DFT results

DFT-PBEsol run on ordered Sn₀.₁₂₅Si₀.₈₇₅ (P4̄m2, No. 115), constrained to the GeSi₇ lattice (remark: doubtful: the gap is so narrow that the bands may be crossed or inverted) finished: computed smallest direct gap = 0.134 eV
DFT-HSE06 run on TiWO5 (C2/c) finished: computed smallest direct gap = 3.575 eV, harmonic mean of the directional hole effective masses = 2.397 m₀
HSE06+D3(BJ) run on LuOI (P4/nmm, No. 129) finished: computed smallest direct gap = 4.479 eV
GW (G₀W₀@HSE06) run on La₄Cu₄O₄SSe₃ (P4mm, No. 99), +1.6% uniaxial deformation along [110], cell otherwise fixed finished: computed smallest direct gap = 2.741 eV
PBE0 run on dimorphite (As₄S₃), under 0.5 GPa pressure finished: computed smallest direct gap = 3.458 eV
DFT-HSE06 run on Ga₇AsSb₆ (I4̄m2, No. 119) finished: computed smallest direct gap = 0.679 eV, harmonic mean of the directional hole effective masses = 0.084 m₀
HSE06+D3(BJ) run on C₁₇H₁₅NO₄ (P1, No. 1), biaxially strained by +2% in the (001) plane, cell otherwise fixed finished: computed smallest direct gap = 3.453 eV
HISS run on ZnGaSnAs₃ (Imm2, No. 44) finished: computed smallest direct gap = 0.940 eV, harmonic mean of the directional hole effective masses = 0.130 m₀
HSE06+D3 run on C₃S₂ (Cmce, No. 64), under +4.5% shear between [100] and [010] finished: computed smallest direct gap = 2.916 eV, energy relative to the unstrained structure = 0.259 meV per atom, shear stress τ = 0.076 GPa
evGW0@r2SCAN run on Y₃NbO₇ (Cmcm, No. 63), biaxially strained by +2.4% in the (001) plane, cell otherwise fixed finished: computed smallest direct gap = 5.171 eV
HSE12s run on Sr2UCdO6 (Fm-3m) finished: computed smallest direct gap = 4.135 eV
DFT-HSE06 run on Ag₂O (Imma, No. 74) finished: computed smallest direct gap = 1.814 eV; vs expt.: Ag2O (Pn-3m): band gap = 1.46 eV
DFT-PBEsol run on CsSnF3 (R3c) finished: computed smallest direct gap = 3.443 eV
r2SCAN+D3(BJ) run on C10H14O4Pt (P-1), -1.6% biaxial strain in the (001) plane finished: computed smallest direct gap = 2.657 eV
N12 run on Sr₃VN₃ (Cmcm, No. 63) finished: computed smallest direct gap = 1.193 eV
DFT-HSE06 run on wurtz-stannite MgCu₂SiS₄ finished: computed smallest direct gap = 3.098 eV; vs expt.: band gap = 3.2 eV (orthorhombic)
r2SCAN+D3(BJ) run on In4Te2SeS (R3m), +0.75% biaxial strain in the (0001) plane finished: computed smallest direct gap = 0.498 eV
DFT-HSE06 run on La₂NOCl (P3m1, No. 156) finished: computed smallest direct gap = 3.562 eV
HSE06+D3(BJ) run on urea phase IV (CH₄N₂O), under 0.5 GPa pressure finished: computed smallest direct gap = 7.169 eV, harmonic mean of the directional hole effective masses = 2.832 m₀
DFT-HSE06 run on TiRuO₃ (R3c, No. 161) finished: computed smallest direct gap = 1.398 eV
vdW-DF3-opt1 run on scheelite-type CaMoO4 (I41/a) finished: computed smallest direct gap = 3.308 eV; vs expt.: band gap = 3.87 eV (powder, optical band gap)
GW (G₀W₀@r2SCAN) run on Ba3V2O8 (R-3m), +2% biaxial strain in the (0001) plane, other dimensions held finished: computed smallest direct gap = 6.415 eV; vs expt.: unstrained Ba3V2O8 (R-3m): band gap = 3.8 eV (powder, diffuse reflectance)
HSEsol run on CaPb₄S₅ (I4/m, No. 87) finished: computed smallest direct gap = 1.556 eV, median energy of optical transitions = 3.860 eV
evGW@r2SCAN run on 4H-ZnS (P63mc), -0.5% biaxial strain in the (11-20) plane finished: computed smallest direct gap = 4.009 eV, median energy of optical transitions = 8.194 eV; vs expt.: unstrained ZnS (4H, P63mc): band gap = 3.85 eV